{"formula": "C14 Laves phase NbFe2", "case": "-4.5% biaxial strain in the (0001) plane", "xc": "GGA-PBEsol", "remark": "doubtful", "volume [Å³/atom]": 12}
{"formula": "LiPtGaCl6", "sg": "P-31c", "xc": "r²SCAN", "volume [Å³/atom]": 20}
{"formula": "MoNiCuAl", "sg": "Pmmm", "case": "+0.5% biaxial strain in the (001) plane", "xc": "PET-OMAD-S (machine-learned potential)", "volume [Å³/atom]": 13}
{"formula": "Cd3Se2Te", "sg": "Cmc2_1", "case": "+1% biaxial strain in the (010) plane", "xc": "bond-order (force field)", "volume [Å³/atom]": 30}
{"formula": "SrCaFe2O6", "sg": "P4/mmm", "xc": "SevenNet-l3i5 (machine-learned potential)", "volume [Å³/atom]": 12}
{"formula": "Co3PdSi4", "sg": "R3", "xc": "GGA-PBEsol", "volume [Å³/atom]": 11}
{"formula": "ZrMoSi4", "sg": "P2", "xc": "GGA-PBEsol", "volume [Å³/atom]": 15}
{"formula": "CdHgZn2S4", "sg": "P1", "case": "Cm order with 46% unlike pairs", "xc": "Stillinger-Weber (force field)", "volume [Å³/atom]": 22}
{"formula": "ordered In0.5Ga0.5N", "sg": "P-4m2", "case": "-1% biaxial strain in the (001) plane", "xc": "GGA-PBE", "volume [Å³/atom]": 14}
{"formula": "BaSeO3", "sg": "P21/m", "xc": "GGA-PBEsol", "volume [Å³/atom]": 17}
{"formula": "LiNbO3", "sg": "C2/m", "case": "+1% uniaxial strain along [010]", "xc": "r2SCAN+rVV10", "volume [Å³/atom]": 12, "expt.": "unstrained LiNbO3 (R3c): volume 10.63 Å³/atom (293 K, diffraction)"}
{"formula": "Hf4Ti3N7", "sg": "C2/m", "case": "-2% uniaxial strain along [010]", "xc": "r²SCAN", "volume [Å³/atom]": 11}
{"formula": "Mn2PtCo", "sg": "C2/m", "case": "at 7.5 GPa", "xc": "GGA-PBEsol", "volume [Å³/atom]": 11}
{"formula": "ordered Sn0.5Ge0.25Si0.25", "sg": "C2/m", "case": "+4.5% biaxial strain in the (100) plane", "xc": "LDA", "volume [Å³/atom]": 28}
{"formula": "PdAsSe", "sg": "Immm", "case": "at 5 GPa", "xc": "PBE+D3(BJ)", "volume [Å³/atom]": 17, "expt.": "PdAsSe (P213) at ambient pressure: volume 18.87 Å³/atom (diffraction)"}
{"formula": "CsPbI2Br", "sg": "Pmmm", "case": "started as P21/m", "xc": "LDA", "volume [Å³/atom]": 41, "expt.": "CsPbI2Br (P21/m): volume 48.16 Å³/atom (295 K, diffraction)"}